Mn7FeNi8 [Fmmm] by DFT-PBE => vL (polycrystal) 5.264 km/s, transverse acoustic velocity vT in polycrystalline form 2.452 km/s, elastic-constant Debye temperature TD 355.7 K
SrBaHf2O6 [Fm-3m] by MACE-MPA-0 (machine-learned potential) => vL (polycrystal) 6.158 km/s, transverse acoustic velocity vT in polycrystalline form 3.569 km/s, elastic-constant Debye temperature TD 483.2 K
Rb2SbNbO6 [Fm-3m] by PET-OMAD-S (machine-learned potential) => vL (polycrystal) 7.181 km/s, transverse acoustic velocity vT in polycrystalline form 4.268 km/s, elastic-constant Debye temperature TD 597.3 K
Au by EAM (force field) => vL (polycrystal) 3.376 km/s, transverse acoustic velocity vT in polycrystalline form 1.256 km/s, elastic-constant Debye temperature TD 165.5 K [measured: longitudinal speed of sound 3240 m/s (293 K, hard drawn), transverse speed of sound 1200 m/s (293 K, hard drawn), Debye temperature 165 K (compiled low-temperature limit)]